{"formula": "In2NAs", "sg": "#31", "case": "(001) in-plane biaxial strain of +3.6%", "xc": "DFT-PBE", "remark": "without LO-TO splitting", "highest Γ-point phonon frequency [1/cm]": 447}
{"formula": "Li3VO4", "sg": "Pmn21", "xc": "DFT-r2SCAN", "remark": "without LO-TO splitting", "highest Γ-point phonon frequency [1/cm]": 853, "expt.": "highest zone-centre phonon = 884 cm⁻¹ (powder, infrared absorption)"}
{"formula": "chalcopyrite cadmium silicon arsenide", "xc": "DFT-r2SCAN", "remark": "without LO-TO splitting", "highest Γ-point phonon frequency [1/cm]": 385}
{"formula": "YbC6", "sg": "P63/mmc", "case": "-2.25% biaxial strain in the (0001) plane", "xc": "PET-OMat-S (machine-learned potential)", "remark": "without LO-TO splitting", "highest Γ-point phonon frequency [1/cm]": 1612, "expt.": "unstrained YbC6 (stage-1 graphite intercalation compound, P63/mmc): highest zone-centre phonon = 1515 cm⁻¹ (300 K, micro-Raman)"}
{"formula": "ordered ZnSe0.5S0.5", "sg": "#115", "case": "(001) plane strained biaxially by +2%, remaining dimensions unchanged", "xc": "DFT-PBE", "remark": "without LO-TO splitting", "highest Γ-point phonon frequency [1/cm]": 267}
{"formula": "K2NiO2", "sg": "#139", "case": "(001) plane strained biaxially by -3.6%, remaining dimensions unchanged", "xc": "PW91", "remark": "without LO-TO splitting", "highest Γ-point phonon frequency [1/cm]": 804}
{"formula": "NiSi2", "sg": "Fm-3m", "xc": "DFT-PBE", "remark": "without LO-TO splitting", "highest Γ-point phonon frequency [1/cm]": 319}
{"formula": "γ-ZrH", "sg": "P42/mmc", "xc": "DFT-PBEsol", "remark": "without LO-TO splitting", "highest Γ-point phonon frequency [1/cm]": 1350}